Calculated properties

monoclinic In3 N6 Sc2 Y1 in No. 8, +1.2% biaxial strain in the (001) plane by MACE-MPA-0 (machine-learned potential) → E_strained − E_unstrained 2.959 meV atom⁻¹, avg. in-plane stress (+ = tension) 3.006 GPa
Ruddlesden–Popper Li₂SrTa₂O₇ in No. 139 by GW (G₀W₀@PBE) → theoretical electronic band gap 3.6 eV; vs measured: band gap 3.9 eV (powder, diffuse reflectance)
double perovskite strontium zinc tungstate in No. 14 by HSE06@PBE (remark: doubtful: the step to a band edge, which was taken from another method's bands, may not hold here) → theoretical electronic band gap 5.0 eV
Sc4GaN5 in C2/m, -2% biaxial strain in the (100) plane by PET-OMat-S (machine-learned potential) → E_strained − E_unstrained 11.80 meV atom⁻¹, avg. in-plane stress (+ = tension) -8.746 GPa
stishovite (silicon dioxide) in No. 136, at 12 GPa by GGA-PBE → theoretical electronic band gap 5.6 eV; vs measured: SiO2 (P42/mnm) at ambient pressure: optical gap 8.75 eV (single crystal, 290 K, optical absorption threshold)
WC-type NbN in P-6m2, -1.6% biaxial strain in the (0001) plane by GGA-PBE → unit-cell parameter a 2.912 Å, cell parameter along the c axis 2.898 Å, density ρ 8.341 g/cm3, average nearest-neighbor distance 2.220 Å, minimum distance from Nb to its nearest neighbors 2.220 Å, largest Nb–ligand distance in the first coordination shell 2.220 Å; vs measured: unstrained NbN (NaCl type, Fm-3m): density 8.4 g/cm³; unstrained NbN (WC type, P-6m2): a = 2.95 Å (Nb-rich limit of homogeneity range)
hexagonal N2 Nb1 Ta1 in No. 187 by PET-OMat-S (machine-learned potential) → enthalpy of formation -1.2 eV/atom
orthorhombic Co1 Ge1 Ni1 Si1 in No. 26, -4.5% uniaxial strain along [100] by rev-vdW-DF2 → density of states within about 0.2 eV of the Fermi energy 0.371 states/eV per atom
trigonal Ga1 N3 Y2 in No. 156 by WC (remark: doubtful: it includes the strain energy of another functional's geometry) → enthalpy of formation -1.3 eV/atom
cubic potassium tantalum oxide (KTaO₃) in No. 221, +1.5% uniaxial strain along [110] by HSE06@PBE → theoretical electronic band gap 3.9 eV; vs measured: unstrained KTaO3 (Pm-3m): band gap 3.5 eV (powder, diffuse reflectance)
monoclinic Hf1 Nb1 O8 V2 in No. 3, spins alternating (001) planes by GGA-PBE (remark: doubtful) → density of states within about 0.4 eV of the Fermi energy 0.532 states/eV per atom, electron spin polarization in an energy window around EF 0.97 %
orthorhombic O3 Pb1 Sr2 in No. 71 by GGA-PBE → density ρ 6.533 g/cm3, average nearest-neighbor distance 2.329 Å, unit-cell parameter a 3.540 Å, lattice parameter b 4.417 Å, cell parameter along the c axis 13.99 Å, mean bond length between the Pb site and its 4 nearest neighbours 2.312 Å
NbMoN2 in R-3m by GGA-PBE → bulk modulus K 316 GPa
rhombohedral In1 Mo6 S8 in No. 148, -2.25% biaxial strain in the (0001) plane by GGA-PBEsol (remark: doubtful) → density of states within about 0.4 eV of the Fermi energy 0.530 states/eV per atom
triclinic As1 Bi1 F12 Li2 in No. 2 by SevenNet-l3i5 (machine-learned potential) (remark: without LO-TO splitting) → ω_max(Γ) 653 cm^-1
monoclinic zinc tetraphosphide (ZnP₄) in No. 14 by revTPSS (remark: doubtful: it includes the strain energy of another functional's geometry) → enthalpy of formation -0.1 eV/atom
monoclinic Mo1 Re1 S4 in No. 8 by r2SCAN+rVV10 → theoretical electronic band gap 0.0 eV
monoclinic As1 Ga1 In1 P1 in No. 8, -0.75% biaxial strain in the (001) plane by HSE06@PBE → theoretical electronic band gap 0.8 eV
orthorhombic Ge4 Ta1 Ti1 in No. 22 by GGA-PBE → V/N 16 Å3/atom
hexagonal Eu1 Ge1 O9 Si3 in No. 188 by PBE+U → net magnetic moment μ 0.5 μB/atom
HfNb2CN2 in I4mm by GGA-PBE → density of states within about 0.2 eV of the Fermi energy 0.304 states/eV per atom, direction-averaged ωp 7.130 eV, in-plane Drude plasma frequency 8.641 eV, (ρλ)_avg over directions 8.274 10⁻¹⁶ Ω m², bulk resistivity × MFP, basal plane 5.663 10⁻¹⁶ Ω m²
BiScO3 in I4/mcm by mBJ → CBM effective mass 0.37 mₑ
trigonal Si3 Sn1 in No. 156, +3.6% uniaxial strain along [1-100], other dimensions held by PET-MAD-S 1.6 (machine-learned potential) → wavenumber of the lowest-lying optical phonon at the Brillouin zone centre (negative if imaginary) 84.10 cm^-1
monoclinic Ge3 Ni2 Pd2 Si1 in No. 6, +2% biaxial strain in the (001) plane by GGA-PBEsol → unit-cell parameter a 5.586 Å, lattice parameter b 3.527 Å, cell parameter along the c axis 5.846 Å, density ρ 8.307 g/cm3, average nearest-neighbor distance 2.383 Å, minimum distance from Pd to its nearest neighbors 2.382 Å
K2NiF4-type Sr₂ZrO₄, +2.4% biaxial strain in the (001) plane, other dimensions held by HSE06@PBE → theoretical electronic band gap 4.9 eV
orthorhombic H1 Na1 O4 Si1 Zn1 in No. 19, +2.25% biaxial strain in the (100) plane, other dimensions held by PBE+D3(BJ) (remark: doubtful) → harmonic mean of the directional hole effective masses 3.125 mₑ
trigonal In1 N2 Sc1 in No. 156 by HSEsol → theoretical electronic band gap 2.4 eV
2H-germanium, -1.2% biaxial strain in the (0001) plane by Tersoff (force field) → wavenumber of the lowest-lying optical phonon at the Brillouin zone centre (negative if imaginary) 113.7 cm^-1
trigonal Al1 Ga1 N2 in No. 156 by GGA-PBEsol → V/N 11 Å3/atom
GaPNSb in P3m1 by GGA-PBEsol → V/N 17 Å3/atom
Fe2BSb in P21, +2.25% biaxial strain in the (001) plane, other dimensions held by GGA-PBE → density of states within about 0.2 eV of the Fermi energy 0.637 states/eV per atom, electron spin polarization in an energy window around EF -40.65 %, largest on-site spin moment 2.375 Bohr magnetons, avg. in-plane stress (+ = tension) 5.320 GPa
S4 Sn1 V1, freestanding sheet by GGA-PBEsol → workfunction 5.9 eV